Calculated properties

CaFCl [P4/nmm], under biaxial strain of +0.75% in the (001) plane
functional: optB88-vdW
volume per atom: 17 Å³ per atom
measured: unstrained CaFCl (P4/nmm): volume 17.23 Å³/atom (diffraction)

ordered GaTe$_{0.125}$Se$_{0.875}$ [P3m1]
functional: PET-OMat-S+D3(BJ) (machine-learned potential)
volume per atom: 25 Å³ per atom

HgZnOS [P3m1]
functional: MACE-MPA-0 (machine-learned potential)
volume per atom: 19 Å³ per atom

ordered GaTe$_{0.5}$Se$_{0.5}$ [P6$_{3}$mc], under biaxial strain of +3% in the (0001) plane
functional: DFT-LDA
volume per atom: 27 Å³ per atom